First-principles data

When TmFeO3 (Pnma) is calculated with HSE06+D3 (remark: in its own antiferromagnetic order; 4f moments left out), the net moment is 0.0 μB/atom.

We ran HSEsol on monoclinic Na₂Ti₃O₇ (P2₁/m) and found that its calculated band gap is 4.9 eV. As measured, Na2Ti3O7 (P21/m) has an optical gap of 3.7 eV (pristine, undoped, UV-vis diffuse reflectance).

We ran RPBE, Reuss's bound, as under hydrostatic pressure on alunite (KAl₃(SO₄)₂(OH)₆) and found that its bulk modulus is 26 GPa.

We ran revPBE+D3 on orthorhombic HoFeO₃ (remark: 4f moments left out) and found that its spin moment of Fe is 3.54 μB. Experimentally, it has an ordered moment of 4.6 μB (for Fe, 43 K).

We ran rev-vdW-DF2 on B2 RhGa (Pm3̄m) and found that its volume is 14 Å³/atom. When it is measured, the volume is 13.55 Å³/atom (diffraction).

We ran DFT (r2SCAN) on ZrB12 (Fm-3m) and found that its lattice constant a is 7.393 Å. Experimentally, it has a = 7.408 Å (cubic).

When V₂AlC MAX phase is calculated with r2SCAN0, the Debye temperature is 771 K. In experiments on it, the Debye temperature is 681 K (211 MAX phase, calorimetric).

When B1 LiBr is calculated with DFT (r2SCAN), the elastic constant C33 is 48.0 GPa, the elastic constant C44 is 21.2 GPa and the elastic constant C66 is 21.2 GPa. Experimentally, it has a C44 of 19.1 GPa (rock salt, single crystal).

We ran revPBE+D3 on chalcopyrite CuInTe₂ and found that its longitudinal speed of sound is 3.54 km/s, its transverse speed of sound is 1.77 km/s and its Debye temperature is 189 K. When it is measured, the longitudinal speed of sound is 3.516 km/s (polycrystal, 295 K, ultrasonic pulse-echo), the transverse speed of sound is 1.853 km/s (polycrystal, 295 K, ultrasonic pulse-echo) and the Debye temperature is 195 K (chalcopyrite).

We ran revPBE+D3 on cubic SiP₂O₇ (Pa3̄) and found that its highest phonon at Γ with LO-TO splitting is 1317 cm⁻¹.

When FeAl₂O₄ spinel is calculated with r2SCAN+D3 (remark: D3 may have made this false; in its own antiferromagnetic order), the net moment is 0.0 μB/atom.

When Nd3Te4 (I-43d) is calculated with PBE0, the energy of formation is -1.7 eV/atom.